First-principles data

## ReFePt2 (Pmmm)
PET-OMat-S (machine-learned potential) results
remark: not the ground state
arithmetic mean of the Voigt and Reuss shear moduli: 113.9 GPa
isotropic Young's modulus in the Voigt–Reuss–Hill (VRH) scheme: 295.2 GPa
largest normal-mode wavenumber at the simulation cell's Brillouin-zone center: 214.6 cm-1

## In$_3$AlP$_3$Sb (Amm2)
PBE results
arithmetic mean of the Voigt and Reuss shear moduli: 29.99 GPa
isotropic Young's modulus in the Voigt–Reuss–Hill (VRH) scheme: 76.32 GPa
ν$_{VRH}$: 0.272
empirically estimated Vickers hardness: 4.529 GPa
polycrystalline longitudinal elastic wave velocity v$_l$: 4.632 km/s

## HfV$_4$N$_5$ (I4/m)
PET-OMat-S (machine-learned potential) results
arithmetic mean of the Voigt and Reuss shear moduli: 144.8 GPa
isotropic Young's modulus in the Voigt–Reuss–Hill (VRH) scheme: 364.9 GPa
second-order elastic constant C$_{11}$: 457.6 GPa
second-order elastic constant C$_{12}$: 133.0 GPa
second-order elastic constant C$_{13}$: 117.9 GPa
second-order elastic constant C$_{33}$: 650.9 GPa

## In$_2$GaSb$_2$As (Imm2)
MACE-MPA-0 (machine-learned potential) results
arithmetic mean of the Voigt and Reuss shear moduli: 20.66 GPa
isotropic Young's modulus in the Voigt–Reuss–Hill (VRH) scheme: 53.87 GPa
ν$_{VRH}$: 0.304
empirically estimated Vickers hardness: 3.119 GPa
polycrystalline longitudinal elastic wave velocity v$_l$: 3.693 km/s
S-wave velocity of the polycrystalline material: 1.960 km/s

## Ga$_2$AlSb$_3$ (P3m1)
PBEsol results
arithmetic mean of the Voigt and Reuss shear moduli: 30.34 GPa
isotropic Young's modulus in the Voigt–Reuss–Hill (VRH) scheme: 76.34 GPa
second-order elastic constant C$_{11}$: 98.68 GPa
second-order elastic constant C$_{12}$: 33.49 GPa
second-order elastic constant C$_{13}$: 26.27 GPa

## Li (Im-3m)
PET-OMat-S (machine-learned potential) results
arithmetic mean of the Voigt and Reuss shear moduli: 3.77 GPa
isotropic Young's modulus in the Voigt–Reuss–Hill (VRH) scheme: 10.32 GPa
second-order elastic constant C$_{11}$: 13.96 GPa
second-order elastic constant C$_{12}$: 12.72 GPa
second-order elastic constant C$_{44}$: 9.79 GPa
ν$_{VRH}$: 0.369
experimental value: shear modulus 4.24 GPa (bcc, 298 K), Young's modulus 11.47 GPa (bcc, 83 K), C11 13.5 GPa (bcc, 298 K), C12 11.4 GPa (single crystal, 298 K, adiabatic), C44 10.8 GPa (bcc, 78 K), Poisson's ratio 0.362

## Zr$_2$HfN$_3$ (Immm)
PET-OMat-S (machine-learned potential) results
arithmetic mean of the Voigt and Reuss shear moduli: 131.0 GPa
isotropic Young's modulus in the Voigt–Reuss–Hill (VRH) scheme: 332.8 GPa
ν$_{VRH}$: 0.270
polycrystalline longitudinal elastic wave velocity v$_l$: 6.684 km/s
S-wave velocity of the polycrystalline material: 3.751 km/s
Debye temperature from elastic wave velocities: 543.2 K

## LuCo$_2$GeSi (I4mm)
MACE-MPA-0 (machine-learned potential) results
arithmetic mean of the Voigt and Reuss shear moduli: 67.46 GPa
isotropic Young's modulus in the Voigt–Reuss–Hill (VRH) scheme: 174.5 GPa
second-order elastic constant C$_{11}$: 213.3 GPa
second-order elastic constant C$_{12}$: 88.39 GPa
second-order elastic constant C$_{13}$: 113.4 GPa
second-order elastic constant C$_{33}$: 214.4 GPa

## Cu (Fm-3m)
PET-OMat-S (machine-learned potential) results
arithmetic mean of the Voigt and Reuss shear moduli: 48.92 GPa
isotropic Young's modulus in the Voigt–Reuss–Hill (VRH) scheme: 131.9 GPa
second-order elastic constant C$_{11}$: 177.9 GPa
second-order elastic constant C$_{12}$: 128.9 GPa
second-order elastic constant C$_{44}$: 77.52 GPa
experimental value: shear modulus 45 GPa (fcc), Young's modulus 117 GPa (fcc), C11 168.4 GPa (single crystal, 300 K), C12 121 GPa (fcc, single crystal, 298 K), C44 75.7 GPa (single crystal, 298 K)

## Ta$_2$MoSi$_6$ (I4/mmm)
MACE-MPA-0 (machine-learned potential) results
arithmetic mean of the Voigt and Reuss shear moduli: 140.5 GPa
isotropic Young's modulus in the Voigt–Reuss–Hill (VRH) scheme: 344.5 GPa
second-order elastic constant C$_{11}$: 327.7 GPa
second-order elastic constant C$_{12}$: 157.5 GPa
second-order elastic constant C$_{13}$: 104.7 GPa
second-order elastic constant C$_{33}$: 512.5 GPa

## RuIr$_4$Co$_3$ (P2)
PET-OMat-S (machine-learned potential) results
arithmetic mean of the Voigt and Reuss shear moduli: 153.6 GPa
isotropic Young's modulus in the Voigt–Reuss–Hill (VRH) scheme: 375.1 GPa
ν$_{VRH}$: 0.221
polycrystalline longitudinal elastic wave velocity v$_l$: 5.103 km/s
S-wave velocity of the polycrystalline material: 3.053 km/s
Debye temperature from elastic wave velocities: 425.7 K

## InGaP$_2$ (P-4m2), fixed InGaAs$_2$ cell
PET-OMAD-S+D3(BJ) (machine-learned potential) results
arithmetic mean of the Voigt and Reuss shear moduli: 33.68 GPa
isotropic Young's modulus in the Voigt–Reuss–Hill (VRH) scheme: 80.64 GPa
second-order elastic constant C$_{11}$: 96.10 GPa
second-order elastic constant C$_{12}$: 8.87 GPa
second-order elastic constant C$_{13}$: 27.51 GPa
second-order elastic constant C$_{33}$: 79.51 GPa

## wurtzite AlN (P63mc)
PBE+D3(BJ) results
arithmetic mean of the Voigt and Reuss shear moduli: 123.7 GPa
isotropic Young's modulus in the Voigt–Reuss–Hill (VRH) scheme: 306.6 GPa
relative energy vs. the sphalerite-type polymorph: -21.03 meV/atom
ν$_{VRH}$: 0.240
empirically estimated Vickers hardness: 18.67 GPa
experimental value: shear modulus 137 GPa (ceramic, 298 K), Young's modulus 320 GPa (ceramic, 170 W/m/K grade substrate), Poisson's ratio 0.234 (ceramic, sample density 3.254 g/cm3), microindentation hardness 12 GPa (hexagonal)

## GaAlAs2 (P-4m2)
GFN1-xTB (tight binding) results
arithmetic mean of the Voigt and Reuss shear moduli: 28.42 GPa
isotropic Young's modulus in the Voigt–Reuss–Hill (VRH) scheme: 74.02 GPa

## RbBiO2 (R-3m)
MACE-MPA-0 (machine-learned potential) results
arithmetic mean of the Voigt and Reuss shear moduli: 34.43 GPa
isotropic Young's modulus in the Voigt–Reuss–Hill (VRH) scheme: 87.71 GPa
second-order elastic constant C$_{11}$: 120.7 GPa
second-order elastic constant C$_{12}$: 42.38 GPa
second-order elastic constant C$_{13}$: 36.50 GPa
second-order elastic constant C$_{33}$: 110.4 GPa

## MgSnN$_2$ (P3m1)
r²SCAN results
arithmetic mean of the Voigt and Reuss shear moduli: 62.98 GPa
isotropic Young's modulus in the Voigt–Reuss–Hill (VRH) scheme: 162.1 GPa
second-order elastic constant C$_{11}$: 230.2 GPa
second-order elastic constant C$_{12}$: 95.05 GPa
second-order elastic constant C$_{13}$: 71.61 GPa
second-order elastic constant C$_{33}$: 206.8 GPa

## Pr2PdO4 (I4/mmm)
CHGNet 0.3.0 (machine-learned potential) results
arithmetic mean of the Voigt and Reuss shear moduli: 23.86 GPa
isotropic Young's modulus in the Voigt–Reuss–Hill (VRH) scheme: 67.11 GPa
second-order elastic constant C$_{11}$: 186.4 GPa
second-order elastic constant C$_{12}$: 158.9 GPa
second-order elastic constant C$_{13}$: 72.75 GPa
second-order elastic constant C$_{33}$: 142.6 GPa

## BaSr$_2$Ti$_3$O$_9$ (P-3m1)
MACE-MPA-0 (machine-learned potential) results
arithmetic mean of the Voigt and Reuss shear moduli: 106.6 GPa
isotropic Young's modulus in the Voigt–Reuss–Hill (VRH) scheme: 265.5 GPa
second-order elastic constant C$_{11}$: 321.6 GPa
second-order elastic constant C$_{12}$: 103.8 GPa
second-order elastic constant C$_{13}$: 97.33 GPa
second-order elastic constant C$_{33}$: 324.1 GPa

## L10 FePt (P4/mmm)
SevenNet-0 (machine-learned potential) results
arithmetic mean of the Voigt and Reuss shear moduli: 57.91 GPa
isotropic Young's modulus in the Voigt–Reuss–Hill (VRH) scheme: 157.1 GPa
second-order elastic constant C$_{11}$: 219.7 GPa
second-order elastic constant C$_{12}$: 159.4 GPa
second-order elastic constant C$_{13}$: 145.2 GPa
second-order elastic constant C$_{33}$: 319.1 GPa

## BaCaAl$_8$ (C2/m)
PET-OMAD-S (machine-learned potential) results
remark: doubtful
arithmetic mean of the Voigt and Reuss shear moduli: 14.30 GPa
isotropic Young's modulus in the Voigt–Reuss–Hill (VRH) scheme: 39.32 GPa
ν$_{VRH}$: 0.375
polycrystalline longitudinal elastic wave velocity v$_l$: 4.891 km/s
S-wave velocity of the polycrystalline material: 2.188 km/s
Debye temperature from elastic wave velocities: 262.8 K

## Ag
GFN1-xTB (tight binding) results
arithmetic mean of the Voigt and Reuss shear moduli: 22.04 GPa
isotropic Young's modulus in the Voigt–Reuss–Hill (VRH) scheme: 62.07 GPa
second-order elastic constant C$_{11}$: 131.3 GPa
second-order elastic constant C$_{12}$: 103.7 GPa
second-order elastic constant C$_{44}$: 30.15 GPa
experimental value: shear modulus 30.3 GPa (fcc), Young's modulus 80 GPa (fcc, 293 K), C11 124 GPa (A1, single crystal, 298 K, adiabatic), C12 91.5 GPa (single crystal, 293 K, ultrasonic), C44 46.1 GPa (single crystal)

## Sn$_2$SbAuS$_5$ (P3m1)
PET-OMAD-S (machine-learned potential) results
arithmetic mean of the Voigt and Reuss shear moduli: 6.80 GPa
isotropic Young's modulus in the Voigt–Reuss–Hill (VRH) scheme: 18.89 GPa
second-order elastic constant C$_{11}$: 55.56 GPa
second-order elastic constant C$_{12}$: 43.44 GPa
second-order elastic constant C$_{13}$: 14.11 GPa
second-order elastic constant C$_{33}$: 29.96 GPa

## VTaTe$_4$ (P2/m)
PET-OMat-S (machine-learned potential) results
remark: doubtful: it relaxed to a cell whose proportions differ from the given one's by over 8%
arithmetic mean of the Voigt and Reuss shear moduli: 11.48 GPa
isotropic Young's modulus in the Voigt–Reuss–Hill (VRH) scheme: 27.55 GPa
ν$_{VRH}$: 0.200
polycrystalline longitudinal elastic wave velocity v$_l$: 2.081 km/s
S-wave velocity of the polycrystalline material: 1.275 km/s
Debye temperature from elastic wave velocities: 136.3 K

## HgZnS$_2$ (P3m1)
Stillinger-Weber (force field) results
arithmetic mean of the Voigt and Reuss shear moduli: 28.10 GPa
isotropic Young's modulus in the Voigt–Reuss–Hill (VRH) scheme: 76.08 GPa
second-order elastic constant C$_{11}$: 130.3 GPa
second-order elastic constant C$_{12}$: 67.37 GPa
second-order elastic constant C$_{13}$: 63.93 GPa
second-order elastic constant C$_{33}$: 130.1 GPa

## InGa$_3$AlAs$_5$ (Imm2)
SevenNet-0 (machine-learned potential) results
arithmetic mean of the Voigt and Reuss shear moduli: 24.31 GPa
isotropic Young's modulus in the Voigt–Reuss–Hill (VRH) scheme: 63.55 GPa
ν$_{VRH}$: 0.307
empirically estimated Vickers hardness: 3.671 GPa
polycrystalline longitudinal elastic wave velocity v$_l$: 4.242 km/s
S-wave velocity of the polycrystalline material: 2.239 km/s

## Ti$_2$W$_5$ (Fmmm)
EAM (force field) results
arithmetic mean of the Voigt and Reuss shear moduli: 106.2 GPa
isotropic Young's modulus in the Voigt–Reuss–Hill (VRH) scheme: 274.7 GPa

## ScIn2AlO6 (R3)
SevenNet-0 (machine-learned potential) results
arithmetic mean of the Voigt and Reuss shear moduli: 70.28 GPa
isotropic Young's modulus in the Voigt–Reuss–Hill (VRH) scheme: 184.4 GPa
second-order elastic constant C$_{11}$: 291.6 GPa
second-order elastic constant C$_{12}$: 141.6 GPa
second-order elastic constant C$_{13}$: 103.7 GPa
second-order elastic constant C$_{33}$: 219.6 GPa

## Hg3SSeTe (P3m1), on the lattice of Cd3SSeTe
SevenNet-0 (machine-learned potential) results
arithmetic mean of the Voigt and Reuss shear moduli: 7.31 GPa
isotropic Young's modulus in the Voigt–Reuss–Hill (VRH) scheme: 20.80 GPa
second-order elastic constant C$_{11}$: 55.76 GPa
second-order elastic constant C$_{12}$: 38.22 GPa
second-order elastic constant C$_{13}$: 37.91 GPa
second-order elastic constant C$_{33}$: 67.44 GPa

## Sr$_6$SiN$_2$S (P4/mmm)
PET-MAD-S 1.6 (machine-learned potential) results
arithmetic mean of the Voigt and Reuss shear moduli: 28.56 GPa
isotropic Young's modulus in the Voigt–Reuss–Hill (VRH) scheme: 72.37 GPa
second-order elastic constant C$_{11}$: 100.2 GPa
second-order elastic constant C$_{12}$: 30.48 GPa
second-order elastic constant C$_{13}$: 25.19 GPa
second-order elastic constant C$_{33}$: 104.0 GPa

## CdO (P42/mnm)
MACE-MPA-0+D3(BJ) (machine-learned potential) results
arithmetic mean of the Voigt and Reuss shear moduli: 14.48 GPa
isotropic Young's modulus in the Voigt–Reuss–Hill (VRH) scheme: 41.08 GPa
relative energy vs. the sphalerite-type polymorph: 16.23 meV/atom
ν$_{VRH}$: 0.419

## HfPbGeSiO$_8$ (P2)
MACE-MPA-0 (machine-learned potential) results
arithmetic mean of the Voigt and Reuss shear moduli: 82.73 GPa
isotropic Young's modulus in the Voigt–Reuss–Hill (VRH) scheme: 216.1 GPa

## Ti (Fm-3m)
GFN1-xTB (tight binding) results
arithmetic mean of the Voigt and Reuss shear moduli: 63.17 GPa
isotropic Young's modulus in the Voigt–Reuss–Hill (VRH) scheme: 166.9 GPa
second-order elastic constant C$_{11}$: 226.3 GPa
second-order elastic constant C$_{12}$: 119.5 GPa
second-order elastic constant C$_{44}$: 70.65 GPa
experimental value: Ti (P63/mmc): shear modulus 44.8 GPa (polycrystal, annealed); Ti (alpha, P63/mmc): Young's modulus 105 GPa (polycrystal)